Formula & Space group & System & Functional & Remark & Result & measured \\
\hline
ScAlO$_3$ & R$\bar{3}$, no. 148 & - & DFT (LDA) & - & formation energy per atom -3.65 eV atom⁻¹ & - \\
TiSi2-type RuAl$_2$ & - & - & MACE-MPA-0 (machine-learned potential) & - & frequency of the lowest Γ-point optical mode (negative values denote imaginary frequencies) 128.4 1/cm & - \\
Ba$_2$RuRhSi$_2$ & P$\bar{4}$m2, no. 115 & - & hybrid DFT (HSE06) & doubtful: it relaxed to a cell whose proportions differ from the given one's by over 8%; without LO-TO splitting & highest Γ-point phonon frequency 379 1/cm & - \\
Ga3B2P5 & Imm2 & - & BLYP & - & directional harmonic mean hole mass ⟨1/m$_h$*⟩⁻¹ 0.253 m0 & - \\
MoAg & P2$_1$/m, no. 11 & - & EAM (force field) & doubtful & volume per atom 17.5 Å³ per atom & - \\
Ca$_2$RhPt$_3$ & R$\bar{3}$m, no. 166 & +6.75% shear strain between [1-100] and [0001] & PET-OMat-S (machine-learned potential) & - & frequency of the lowest Γ-point optical mode (negative values denote imaginary frequencies) 72.48 1/cm & - \\
Zr$_2$AgCu & P4/mmm, no. 123 & - & SOGGA & - & elastic tensor component C$_{13}$ 105.7 GPa; elastic tensor component C$_{33}$ 185.2 GPa; elastic tensor component C$_{44}$ 70.99 GPa; Hill-averaged Poisson ratio 0.335; polycrystalline P-wave velocity 4.657 km s⁻¹; shear sound speed (polycrystalline) 2.321 km s⁻¹ & - \\
GeSnS$_2$Te$_2$ & P3m1, no. 156 & - & r²SCAN+D3(BJ) & - & volume per atom 25.9 Å³ per atom & - \\
NbVFe & Imma, no. 74 & +2.4% biaxial strain in the (010) plane, other dimensions held & DFT-PBEsol & without LO-TO splitting & highest Γ-point phonon frequency 351 1/cm & - \\
Ba$_3$Hf$_2$PbO$_9$ & P$\bar{3}$m1, no. 164 & - & DFT-PBEsol & - & elastic tensor component C$_{33}$ 258.7 GPa; elastic tensor component C$_{44}$ 94.40 GPa; Hill-averaged Poisson ratio 0.258; polycrystalline P-wave velocity 5.668 km s⁻¹; shear sound speed (polycrystalline) 3.239 km s⁻¹; Debye temperature Θ$_D$ from the average sound velocity 437.0 K & - \\
Cs$_2$MgTiTe$_4$ & I$\bar{4}$2m, no. 121 & - & DFT (LDA) & doubtful: it includes the strain energy of another functional's geometry & formation energy per atom -0.86 eV atom⁻¹ & - \\
hexagonal CoNiP & P$\bar{6}$2m, no. 189 & - & SevenNet-0 (machine-learned potential) & - & volume per atom 10.8 Å³ per atom & - \\
Ca$_2$ZrSnN$_4$ & P2/m, no. 10 & at 2 GPa & hybrid DFT (HSE06) & - & volume per atom 13.0 Å³ per atom & - \\
In2SiSTe2 & Fmm2 & - & DFT-PBEsol & doubtful & volume per atom 27.0 Å³ per atom & - \\
Ag$_2$Zn$_2$In$_2$Se$_5$S & P1, no. 1 & - & DFT-PBEsol & doubtful: it relaxed to a cell whose proportions differ from the given one's by over 8% & volume per atom 24.9 Å³ per atom & - \\
BaB$_2$ZrS$_3$O$_3$ & P1, no. 1 & - & hybrid DFT (HSE06) & - & volume per atom 17.9 Å³ per atom & - \\
Mn$_2$B & I4/mcm, no. 140 & - & MS1 & - & volume per atom 8.5 Å³ per atom & volume 9.29 Å³/atom (diffraction) \\
CaHgF$_4$ & P4/mmm, no. 123 & - & DFT-PBEsol & - & frequency of the lowest Γ-point optical mode (negative values denote imaginary frequencies) 111.7 1/cm; ⟨ε$_∞$⟩ 2.925; photon energy at which the absorption coefficient reaches 10 μm⁻¹ 3.957 eV; reflectance (589 nm) 7.732 %; n at 589 nm 1.770; extinction coefficient κ (λ = 589 nm) 0.000 & - \\
Be2Zn2SeTe3 & Cm & - & hybrid DFT (HSE06) & - & computed lowest direct band-gap energy E$_{dir}$ 2.474 eV; directional harmonic mean hole mass ⟨1/m$_h$*⟩⁻¹ 0.292 m0 & - \\
ZrPt$_2$S$_2$Te$_4$ & P3m1, no. 156 & at 0.5 GPa & rVV10 & without LO-TO splitting & highest Γ-point phonon frequency 278 1/cm & - \\
Ag$_2$CdGeTe$_2$Se$_2$ & C2, no. 5 & -1.5% biaxial strain in the (100) plane & DFT (r2SCAN) & - & longest Ag bond length in the first coordination shell 2.782 Å; lattice strain Δd/d$_0$ of the (100) planes 2.058 % & - \\
KHf$_2$N$_3$ & P$\bar{3}$m1, no. 164 & - & DFT-PBEsol & - & volume per atom 13.6 Å³ per atom & - \\
FeCo2Ir6 & P-31m & - & DFT (LDA) & not the ground state; doubtful: it includes the strain energy of another functional's geometry & formation energy referenced to the P$\bar{3}$m1 phases of FeIr$_2$ and CoIr$_2$ -5.968 meV/atom & - \\
MgCd2Se3 & Cmc21 & +2% biaxial strain in the (001) plane, other dimensions held & DFT (LDA) & - & computed lowest direct band-gap energy E$_{dir}$ 0.886 eV & - \\
Ba$_2$CuO$_2$F & R$\bar{3}$m, no. 166 & - & DFT-PBEsol & doubtful & conduction-band effective mass 1.28 m0 & - \\
GaSF & P3m1 & - & HSE06+D3 & doubtful: two programs disagree under rVV10 & mean nearest-neighbor distance d$_{NN}$(Ga) 1.759 Å & - \\
KSeO$_2$Cl & P2$_1$/m, no. 11 & - & hybrid DFT (HSE06) & - & formation energy per atom -1.17 eV atom⁻¹ & - \\
Li2BaSe2 & P-3m1 & on the lattice of Li2SrSe2 & DFT (r2SCAN) & - & computed lowest direct band-gap energy E$_{dir}$ 3.216 eV & - \\
HfSSe & P3m1 & -1% biaxial strain in the (0001) plane & rVV10 & - & volume per atom 23.9 Å³ per atom & - \\
ZrPdGe & P63mc & - & optB86b-vdW & - & computed band gap E$_g$ 0.00 eV & - \\
Cu$_2$In$_4$SbPSe$_4$ & C222, no. 21 & - & BEEF-vdW & - & isotropic shear modulus μ (Hill approximation) 20.22 GPa; Young's modulus (Voigt–Reuss–Hill average) 52.90 GPa; Hill-averaged Poisson ratio 0.308; polycrystalline P-wave velocity 3.739 km s⁻¹; shear sound speed (polycrystalline) 1.969 km s⁻¹; Debye temperature Θ$_D$ from the average sound velocity 215.9 K & - \\
TiCuZnIn & F$\bar{4}$3m, no. 216 & - & hybrid DFT (HSE06) & - & formation energy per atom -0.02 eV atom⁻¹ & - \\